Calculations on NbAlCo4 (Pmma) (2 + 2 superlattice) with DFT (PBEsol) yield a volume of 11.9 Å3/atom.
Calculations on W2Ag2CuAl3 (P4mm) with HSE06 hybrid DFT (remark: doubtful: the average over energy may be far from the value at the Fermi level itself, and can even change the other way) yield an electronic density of states near the Fermi level (within about 0.4 eV) of 0.409 states/eV per atom.
Calculations on CsRbCd2Sb2 (P4mm) with HSE06 hybrid DFT yield a volume of 36.2 Å3/atom.
Experimentally, Ti3Al (P63/mmc) has a volume of 16.72 Å³/atom (300 K, diffraction). With DFT (PBEsol), we obtain for trititanium aluminide (Pmmn) a volume of 16.2 Å3/atom.
With r2SCAN+D3(BJ), we obtain for LuScH2Br4 (P-6m2) (1 + 1 superlattice) (remark: doubtful) an electron band mass of 3.24 mₑ.
Calculations on an atomically thin sheet of PbZnSe2 (two layers, turned 180°, Se over Se) with DFT-LDA (remark: doubtful) yield a work function Φ of 2.90 eV.
With MACE-MPA-0 (machine-learned potential), we obtain for CrPt (P4/mmm) a volume of 14.4 Å3/atom.
With PET-OMat-S (machine-learned potential), we obtain for InAl2GaAs2Sb2 (P1) a heat of formation of -0.24 eV atom⁻¹.
With HSE06 hybrid DFT, we obtain for ordered Ta0.5Nb0.5Ir3 (P-3m1) (2 + 2 superlattice) a calculated E_g of 0.00 eV.
With PET-OMat-S (machine-learned potential), we obtain for Y6ZnCdN2 (P4/mmm) (1 + 1 superlattice) an isotropic shear modulus μ (Hill approximation) of 39.88 GPa, an E_Hill of 100.5 GPa, an elastic tensor component C11 of 116.7 GPa, an elastic tensor component C12 of 39.82 GPa, an elastic tensor component C13 of 50.65 GPa and an elastic tensor component C33 of 110.4 GPa.
With MACE-MPA-0 (machine-learned potential), we obtain for Pt2B (P4/mmm) a volume of 13.1 Å3/atom.
With DFT (PBEsol), we obtain for HfCr2 (Fd-3m) an electronic density of states near the Fermi level (within about 0.4 eV) of 0.706 states/eV per atom, an isotropic shear modulus μ (Hill approximation) of 71.55 GPa, an E_Hill of 192.3 GPa, an elastic tensor component C11 of 297.1 GPa, an elastic tensor component C12 of 159.8 GPa and an elastic tensor component C44 of 73.54 GPa.
With r2SCAN meta-GGA, we obtain for PdPbS (Pca21) a volume of 20.8 Å3/atom.
Calculations on Ta2MoWN2 (P21/m) (2 + 2 superlattice) with MS2 yield an electronic density of states near the Fermi level (within about 0.4 eV) of 0.261 states/eV per atom.
Calculations on Ba2ZrPbO6 (C2/m) with r2SCAN meta-GGA yield a heat of formation of -2.81 eV atom⁻¹.
Calculations on Hf3Zr3Ge2N (P-31m) (2 + 2 superlattice) with r2SCAN meta-GGA yield a mass per unit volume of 8.908 g/cm^3, a mean nearest-neighbor separation of 2.399 Å, a lattice parameter a of 6.204 Å, a unit-cell edge length c of 10.83 Å, a Zr–neighbour distance averaged over the 3 closest atoms of 2.555 Å and a Hf–neighbour distance averaged over the 3 closest atoms of 2.506 Å.